First-principles data

| formula | symmetry | method | remark | result | experiment |
|---|---|---|---|---|---|
| Co1 Er2 O14 S2 Te2 | #2 | r²SCAN+U | - | single-crystal elastic constant C11 110 GPa; single-crystal elastic constant C12 22.1 GPa; single-crystal elastic constant C13 39.1 GPa; single-crystal elastic constant C22 110 GPa; single-crystal elastic constant C23 38.2 GPa; single-crystal elastic constant C33 82.9 GPa | - |
| Ca1 O6 Te1 Zr1 | #163 | r²SCAN | - | single-crystal elastic constant C11 242 GPa; single-crystal elastic constant C12 120 GPa; single-crystal elastic constant C13 56.1 GPa; single-crystal elastic constant C33 103 GPa; single-crystal elastic constant C44 45.0 GPa; single-crystal elastic constant C15 9.1 GPa | - |
| Cr8 Fe1 Mg3 O16 | #1 | r²SCAN+U | - | single-crystal elastic constant C24 -15.7 GPa; single-crystal elastic constant C25 -0.3 GPa; single-crystal elastic constant C26 0.3 GPa; single-crystal elastic constant C34 4.5 GPa; single-crystal elastic constant C35 -2.8 GPa; single-crystal elastic constant C36 -0.5 GPa | - |
| Ca1 Ni2 O4 | #57 | r²SCAN+U | - | single-crystal elastic constant C11 242 GPa; single-crystal elastic constant C12 73.3 GPa; single-crystal elastic constant C13 74.8 GPa; single-crystal elastic constant C22 247 GPa; single-crystal elastic constant C23 125 GPa; single-crystal elastic constant C33 304 GPa | - |
| CuSb(PO4)2 | P21/m | r²SCAN | - | single-crystal elastic constant C46 9.7 GPa | - |
| Zr6PdIn | Pm-3 | r²SCAN | - | single-crystal elastic constant C11 192 GPa; single-crystal elastic constant C12 66.3 GPa; single-crystal elastic constant C44 31.6 GPa | - |
| Ag1 F4 Sr1 | #88 | r²SCAN | - | single-crystal elastic constant C16 7.4 GPa | - |
| Al8 Ga1 Pd2 | #12 | r²SCAN | - | single-crystal elastic constant C44 61.8 GPa; single-crystal elastic constant C55 55.8 GPa; single-crystal elastic constant C66 51.1 GPa; single-crystal elastic constant C15 1.5 GPa; single-crystal elastic constant C25 -6.4 GPa; single-crystal elastic constant C35 8.5 GPa | - |
| Ga1 O3 P1 Se1 | #1 | r²SCAN | - | single-crystal elastic constant C45 3.7 GPa; single-crystal elastic constant C46 -1.8 GPa; single-crystal elastic constant C56 7.3 GPa | - |
| alpha-MnAs | #194 | r²SCAN | - | single-crystal elastic constant C11 126 GPa; single-crystal elastic constant C12 57.7 GPa; single-crystal elastic constant C13 38.5 GPa; single-crystal elastic constant C33 113 GPa; single-crystal elastic constant C44 59.0 GPa | C11 = 49.8 GPa (single crystal, inverted from compliances measured by Dörfler and Bärner), C12 = 12.7 GPa (single crystal, inverted from compliances measured by Dörfler and Bärner), C13 = 14 GPa (single crystal, inverted from compliances measured by Dörfler and Bärner), C33 = 119 GPa (single crystal, inverted from compliances measured by Dörfler and Bärner), C44 = 37 GPa (single crystal, inverted from compliances measured by Dörfler and Bärner) |
| YRu4Sn6 | I-42m | r²SCAN | - | single-crystal elastic constant C11 216 GPa; single-crystal elastic constant C12 81.1 GPa; single-crystal elastic constant C13 90.1 GPa; single-crystal elastic constant C33 224 GPa; single-crystal elastic constant C44 64.6 GPa; single-crystal elastic constant C66 52.2 GPa | - |
| Bi4O5Br2 | P21 | r²SCAN | - | single-crystal elastic constant C11 55.9 GPa; single-crystal elastic constant C12 16.6 GPa; single-crystal elastic constant C13 27.2 GPa; single-crystal elastic constant C22 88.7 GPa; single-crystal elastic constant C23 14.8 GPa; single-crystal elastic constant C33 79.8 GPa | - |
| B1 Ba1 Bi1 O4 | #12 | r²SCAN | - | single-crystal elastic constant C44 17.8 GPa; single-crystal elastic constant C55 25.0 GPa; single-crystal elastic constant C66 21.6 GPa; single-crystal elastic constant C15 -8.6 GPa; single-crystal elastic constant C25 -2.8 GPa; single-crystal elastic constant C35 -5.6 GPa | - |
| Mg1 Sr8 Zn2 | #12 | r²SCAN | elastically unstable | single-crystal elastic constant C11 30.3 GPa; single-crystal elastic constant C12 6.0 GPa; single-crystal elastic constant C13 11.2 GPa; single-crystal elastic constant C22 31.1 GPa; single-crystal elastic constant C23 9.9 GPa; single-crystal elastic constant C33 25.2 GPa | - |
| Al4 Mo2 Yb1 | #139 | r²SCAN | - | single-crystal elastic constant C11 235 GPa; single-crystal elastic constant C12 93.3 GPa; single-crystal elastic constant C13 67.7 GPa; single-crystal elastic constant C33 272 GPa; single-crystal elastic constant C44 82.4 GPa; single-crystal elastic constant C66 110 GPa | - |
| Ag1 Mg1 Y2 | #123 | r²SCAN | - | single-crystal elastic constant C11 80.8 GPa; single-crystal elastic constant C12 48.9 GPa; single-crystal elastic constant C13 40.4 GPa; single-crystal elastic constant C33 61.8 GPa; single-crystal elastic constant C44 34.4 GPa; single-crystal elastic constant C66 38.1 GPa | - |
| CsB9H14 | P-1 | r²SCAN | - | single-crystal elastic constant C44 6.9 GPa; single-crystal elastic constant C55 2.5 GPa; single-crystal elastic constant C66 5.2 GPa; single-crystal elastic constant C14 0.3 GPa; single-crystal elastic constant C15 2.4 GPa; single-crystal elastic constant C16 0.3 GPa | - |
| C5H10BrN3O | #2 | r²SCAN+rVV10 | - | single-crystal elastic constant C44 0.9 GPa; single-crystal elastic constant C55 9.1 GPa; single-crystal elastic constant C66 2.7 GPa; single-crystal elastic constant C14 -0.2 GPa; single-crystal elastic constant C15 -4.2 GPa; single-crystal elastic constant C16 2.9 GPa | - |
| SrCaMgAsP | Cmc21 | r²SCAN+rVV10 | - | single-crystal elastic constant C11 116 GPa; single-crystal elastic constant C12 37.2 GPa; single-crystal elastic constant C13 25.7 GPa; single-crystal elastic constant C22 94.3 GPa; single-crystal elastic constant C23 29.4 GPa; single-crystal elastic constant C33 62.8 GPa | - |
| SrGa4Al3 | P4/mmm | r²SCAN | - | single-crystal elastic constant C11 87.1 GPa; single-crystal elastic constant C12 56.3 GPa; single-crystal elastic constant C13 32.2 GPa; single-crystal elastic constant C33 128 GPa; single-crystal elastic constant C44 40.1 GPa; single-crystal elastic constant C66 14.5 GPa | - |
| Ge1 O4 Pd1 | #12 | r²SCAN+rVV10 | - | single-crystal elastic constant C44 151 GPa; single-crystal elastic constant C55 32.0 GPa; single-crystal elastic constant C66 19.2 GPa; single-crystal elastic constant C15 -4.9 GPa; single-crystal elastic constant C25 -10.0 GPa; single-crystal elastic constant C35 -67.8 GPa | - |
| C6H5N2Cl | #2 | r²SCAN+rVV10 | - | single-crystal elastic constant C11 22.2 GPa; single-crystal elastic constant C12 11.2 GPa; single-crystal elastic constant C13 12.8 GPa; single-crystal elastic constant C22 16.8 GPa; single-crystal elastic constant C23 11.6 GPa; single-crystal elastic constant C33 25.8 GPa | - |
| Cl4 Sn1 | #14 | r²SCAN+rVV10 | - | single-crystal elastic constant C46 0.0 GPa | - |
| Ag4 As4 Ba3 | #71 | r²SCAN+rVV10 | - | single-crystal elastic constant C44 19.8 GPa; single-crystal elastic constant C55 28.8 GPa; single-crystal elastic constant C66 35.1 GPa | - |